Calculated properties

## Sc2V3O8 (space group C2/m)
HSE06 hybrid DFT results
remark: doubtful: it includes the strain energy of another functional's geometry
formation energy per atom: -3.1 eV per atom

## ZrIn2Ga (space group I4/mmm)
PET-OMAD-S (machine-learned potential) results
lowest optical-branch frequency at the BZ center (negative for an imaginary mode): 86.47 cm^-1

## NiBi2F8, sheet
HISS results
calculated largest spacing between adjacent energy levels near the Fermi level: 6.299 eV
calculated ε(lowest unoccupied) − ε(highest occupied): 6.299 eV
largest atomic spin magnetic moment: 1.812 Bohr magnetons

## Mg2CdZn2S5(1 0 0) (space group I-4m2), 3.9 Å slab
r2SCAN meta-GGA results
surface energy per unit area: 0.5 J/m^2

## Ca4PdIn (space group C2/c)
rev-vdW-DF2 results
mean density of states in a window of roughly ±0.4 eV centred on EF: 0.690 states/eV per atom

## BaSrSn4O6 (space group Amm2)
HSE06 hybrid DFT results
mean bond length at the Sr site for 5-fold coordination: 2.554 Å

## Y2MnNi4P3 (space group P-4m2), Fe substituting for Mn, 1 in 4
r2SCAN+rVV10 results
mean density of states in a window of roughly ±0.4 eV centred on EF: 0.529 states/eV per atom
spin polarisation near the Fermi level: -3.08 %
total spin moment ms of the cell: 14.68 Bohr magnetons
largest atomic spin magnetic moment: 3.526 Bohr magnetons

## Hf2Zn2Ga(1 0 0) (space group P4/mbm), 12.8 Å slab
OFR2 results
WF: 3.7 eV

## Y2TeSe (space group P63/mmc), I substituting for Se, 1 in 8
rev-vdW-DF2 results
mean density of states in a window of roughly ±0.4 eV centred on EF: 0.420 states/eV per atom

## Zr2Ta3C5 (space group R-3m), O at the C position (site 3 of 3), dopant: O, 20%
r2SCAN meta-GGA results
mean density of states in a window of roughly ±0.4 eV centred on EF: 0.371 states/eV per atom

## Y2Co2Zn (space group P4/mbm), Cd at the Zn position, 1 in every 6 substituted
r2SCAN meta-GGA results
remark: doubtful: two programs disagree under PBEsol
total spin moment ms of the cell: 11.55 Bohr magnetons
largest atomic spin magnetic moment: 1.562 Bohr magnetons

## YTlP2Se6 (space group P2_1), Cl at the Se position (site 6 of 6), dopant: Cl, 4.17%
B3LYP results
calculated ε(lowest unoccupied) − ε(highest occupied): 1.369 eV
total spin moment ms of the cell: 1 Bohr magnetons
largest atomic spin magnetic moment: 0.182 Bohr magnetons

## B2 FeSi(1 1 0), 9.7 Å slab
HISS results
calculated energy band gap: 0.0 eV
expt.: bulk FeSi (cubic B20, P213): band gap 0.07 eV (single crystal, 10 K, infrared reflectivity with Kramers-Kronig analysis)

## RuOsPO5 (space group C2/c)
PBEsol+DMFT results
largest long-lived d-shell local moment in the paramagnetic state: 0.032 Bohr magnetons
largest instantaneous d-shell magnetic moment: 1.047 Bohr magnetons
quasiparticle mass enhancement: 1.033

## KRb2SnPbCl8 (space group P-1)
DFT (PBEsol) results
remark: doubtful: the average over energy may be far from the value at the Fermi level itself, and can even change the other way
mean density of states in a window of roughly ±0.4 eV centred on EF: 0.214 states/eV per atom

## Mo12Ir2PtAl (space group Pmm2), neutral Ir vacancy (site 1 of 2), periodic cell with 32 atoms
r2SCAN meta-GGA results
mean density of states in a window of roughly ±0.4 eV centred on EF: 0.826 states/eV per atom

## Ga4AlP4Sb (space group Cm)
r2SCAN+rVV10+SOC results
remark: doubtful: it includes the strain energy of another functional's geometry
formation energy per atom: -0.4 eV per atom

## V4Fe3CoPt2Ni6 (space group C2)
DFT (PBEsol) results
mean density of states in a window of roughly ±0.4 eV centred on EF: 0.939 states/eV per atom
spin polarisation near the Fermi level: -14.19 %
largest atomic spin magnetic moment: 2.669 Bohr magnetons
alloy formation enthalpy from the I4mm parent compounds V2Fe2PtNi3 and V2Co2PtNi3: -7.959 meV/atom

## Sc2SbS (space group R-3m)
DFT (PBEsol) results
c13: 69.11 GPa
c33: 143.2 GPa
c44: 72.81 GPa
VRH Poisson's ratio: 0.257
vL (polycrystal): 5.598 km/s
transverse elastic wave velocity in the polycrystal: 3.202 km/s

## InAl2As3(0 1 0) (space group Cc), 6.2 Å slab
HSE03 results
ionization energy: 5.5 eV

## Sn2OF5 (space group C2/m), Br substituting for O, 1 in 4
r2SCAN meta-GGA results
substitution energy: 4.7 eV

## Hf2AlSi2 (space group Immm), (100) surface, 7.7 Å film
r2SCAN+rVV10+SOC results
mean density of states in a window of roughly ±0.2 eV centred on EF: 0.529 states/eV per atom

## orthorhombic perovskite YScO3
DFT (PBEsol) results
calculated energy band gap: 4.5 eV
expt.: YScO3 (phase not stated): band gap 5.8 eV (film, co-sputtered on Ge)

## MoFe2Pt3(1 1 0) (space group P4/mmm), 5.7 Å slab
DFT-LDA results
remark: doubtful: it includes the strain energy of another functional's geometry
surface energy per unit area: 3.1 J/m^2

## Y2GaTe (space group R-3m), Sc at the Y position, 1 in every 14 substituted
r2SCAN meta-GGA results
mean density of states in a window of roughly ±0.4 eV centred on EF: 0.433 states/eV per atom

## SiC (space group P3m1), Re at the Si position (site 1 of 5), 1 in every 20 substituted
DSH results
remark: doubtful: a hybrid seldom loses a moment, so this one has probably kept a false state from its start
calculated largest spacing between adjacent energy levels near the Fermi level: 0.967 eV
calculated ε(lowest unoccupied) − ε(highest occupied): 0.000 eV
total spin moment ms of the cell: 0.000 Bohr magnetons
largest atomic spin magnetic moment: 0.000 Bohr magnetons
expt.: undoped SiC (phase not stated): band gap 3.0 eV (298 K)

## Mg3CdS4 (space group P-43m)
HSE06 hybrid DFT results
G_VRH: 20.43 GPa
VRH-averaged elastic modulus E: 54.98 GPa
alloy formation enthalpy from the F-43m parent compounds CdS and MgS: -0.115 meV/atom
VRH Poisson's ratio: 0.345
vL (polycrystal): 5.572 km/s
transverse elastic wave velocity in the polycrystal: 2.708 km/s

## HfZrMoZn (space group P4mm), (110) surface, 11.9 Å film
HSE06 hybrid DFT results
calculated energy band gap: 0.0 eV

## Ru3PtGa4(10-10) (space group R-3m), 3.7 Å slab
HSE06 hybrid DFT results
WF: 4.5 eV

## ScOCl (space group Pmmn)
DFT-LDA results
electron band mass: 1.68 m0

## Pd2B (space group Pnnm)
DFT-LDA results
mean density of states in a window of roughly ±0.4 eV centred on EF: 0.265 states/eV per atom

## Ni5S5O3 (space group Cm)
r2SCAN meta-GGA results
formation energy per atom: -0.5 eV per atom